First-principles data

compound  space group  case  experiment  theory  cell volume per atom [A^3/atom]
Ca4Au4Bi3As  Imm2  -  -  DFT-PBEsol  24.7
CuTi2C  P63/mmc  -  -  DFT-r2SCAN  12.9
rubidium hexachlorostannate(IV)  P-3m1  -  Rb2SnCl6 (Fm-3m): volume = 28.94 Å³/atom (diffraction)  PET-OMat-S (machine-learned potential)  32.7
PdSr3Ba  Pm-3m  -  -  DFT (LDA)  41.8
VYS4  P-1  -  -  BEEF-vdW  26.7
AgAuSrBa  F-43m  -  -  DFT-HSE06  31.6
Y3Pt2Zn  P4/mmm  -  -  DFT-PBEsol  20.9
MoTi3Hf2N6  P-3m1  -  -  DFT-PBEsol  10.1
Hg2Mg2S3Se  R3m  (11-20) biaxial strain, ε = -2%  -  DFT-r2SCAN  24.6
La2GaSi2Ge  P-6m2  -  -  DFT-r2SCAN  22.7
CsLiTe  P-6m2  -  -  DFT (LDA)  34.4
Ga2Al2P3As  Fmm2  -  -  DFT-HSE06  21.1